Simulation summary

Crystal; Symmetry; System; Functional; Remark; Result; experiment
AgRhCuSi; F-43m; on the lattice of IrRhCuSi; hybrid DFT (HSE06); -; "near-Fermi-level density of states (DOS, window half-width ≈ 0.2 eV) 0.332 states/eV per atom; ⟨vF⟩ 9.811 10⁵ m/s"; -
RhIn2; Cmc21; uniaxially strained by -1.5% along [001]; MS-B86bl; -; near-Fermi-level density of states (DOS, window half-width ≈ 0.2 eV) 0.409 states/eV per atom; -
GeI2 (germanium diiodide); P3m1; -; rVV10; -; cell volume per atom 36.5 Å³/atom; GeI2 (P-6m2): volume = 32.94 Å³/atom (diffraction)
Bi4TeSe5; Cm; -; DFT-LDA; without LO-TO splitting; highest Γ-point phonon frequency 173 cm^-1; -
BaCd2PtSi; I4mm; -; PET-OMAD-S (machine-learned potential); -; "elastic stiffness constant C44 28.72 GPa; Hill-averaged Poisson ratio 0.337; longitudinal sound speed in the polycrystalline material 3.410 km s⁻¹; polycrystalline shear wave velocity 1.690 km s⁻¹; Debye temperature from elastic wave velocities 198.8 K"; -
Hf4GaPb; I422; -; DFT (PBEsol); -; "near-Fermi-level density of states (DOS, window half-width ≈ 0.2 eV) 0.604 states/eV per atom; G_VRH 68.38 GPa; Young's modulus (Voigt–Reuss–Hill average) 172.9 GPa; elastic stiffness constant C11 193.4 GPa; elastic stiffness constant C12 85.65 GPa; elastic stiffness constant C13 78.28 GPa"; -
Na4HgP2; R-3m; -; DFT (PBEsol); -; enthalpy of formation -0.34 eV/atom; -
FePt (iron platinum); P4/nmm; -; DFT-LDA; -; enthalpy of formation -0.05 eV/atom; FePt (P4/mmm): formation enthalpy = -0.2384 eV/atom (high-temperature direct synthesis calorimetry)
Zr3VIn2C2; P3m1; -; hybrid DFT (HSE06); -; near-Fermi-level density of states (DOS, window half-width ≈ 0.2 eV) 0.252 states/eV per atom; -
ScTaO4 (scandium tantalate); Pnc2; -; LAK; -; average electron effective mass 1.58 mₑ; -
Ti3As4; I-43d; -; DFT (PBEsol); -; near-Fermi-level density of states (DOS, window half-width ≈ 0.4 eV) 0.486 states/eV per atom; -
Li3Sb (lithium antimonide); Pm-3n; -; DFT (r2SCAN); -; "density 3.298 g/cm^3; average distance from each atom to its closest neighbor 2.695 Å; lattice parameter along the a axis 5.236 Å; mean distance between the antimony site and the 12 closest atoms 2.927 Å"; Li3Sb (phase not stated): density = 3.2 g/cm³ (290 K)
ScYIr4; F-43m; -; DFT (PBEsol); -; "intraband plasma frequency ωp (isotropic average) 2.571 eV; directionally averaged resistivity–mean free path product 22.04 10⁻¹⁶ Ω m²; Hill-averaged Poisson ratio 0.311; longitudinal sound speed in the polycrystalline material 4.935 km s⁻¹; polycrystalline shear wave velocity 2.582 km s⁻¹; Debye temperature from elastic wave velocities 334.6 K"; -
Cu2HgSnSTe3; Cm; at 3 gigapascals; DFT (r2SCAN); -; "longest Te–neighbour distance in the first coordination sphere 2.791 Å; volumetric strain -4.923 %"; -
ScAl5N6; P-4m2; biaxial ε∥ = -1.6%, (110) plane; DFT (PBEsol); -; cell volume per atom 10.9 Å³/atom; -
TlLaHgBr6; P312; at 1 gigapascals; HSEsol; -; cell volume per atom 34.7 Å³/atom; -
LaCoAl5; P4/mmm; -; hybrid DFT (HSE06); -; enthalpy of formation -0.35 eV/atom; -
MgScCu2; Fm-3m; -; DFT-LDA; doubtful: it includes the strain energy of another functional's geometry; enthalpy of formation -0.21 eV/atom; -
Mg3BN3; P63/m; at 12 GPa; DFT (r2SCAN); -; "lowest zone-center optical phonon frequency (negative if imaginary) 262.0 cm^-1; average lattice thermal conductivity at 300 K 27.78 W m⁻¹ K⁻¹; κ_lat ⊥ c at 300 K 26.65 W m⁻¹ K⁻¹; lattice thermal conductivity in the c direction at 300 K 30.03 W m⁻¹ K⁻¹; lattice thermal conductivity (κxx + κyy + κzz)/3 at 300 K with one isotope per element 29.02 W m⁻¹ K⁻¹"; -
Ba3In2O6; I4/mmm; -; GW (G0W0@HSE06); -; calculated energy gap 2.27 eV; band gap = 2.8 eV (tetragonal, powder)
ZrTi4VN6; R3; -; DFT (PBEsol); -; "lowest zone-center optical phonon frequency (negative if imaginary) 203.6 cm^-1; phonon-limited basal-plane resistivity at 300 K 56.99 μΩ cm; phonon-limited electrical resistivity ρc at 300 K 18.16 μΩ cm; electron-phonon coupling parameter 0.401; mean free path of electrons at 300 K 4.965 nm"; -
CdPbTeO6; P312; -; DFT (PBEsol); -; lowest zone-center optical phonon frequency (negative if imaginary) 66.84 cm^-1; -
LiCd2GaTe4; I-42m; -; PET-OMat-S+D3(BJ) (machine-learned potential); -; cell volume per atom 31.8 Å³/atom; -
Pd3Al; Pm-3m; on the lattice of Pd3In; DFT (r2SCAN); without LO-TO splitting; highest Γ-point phonon frequency 178 cm^-1; -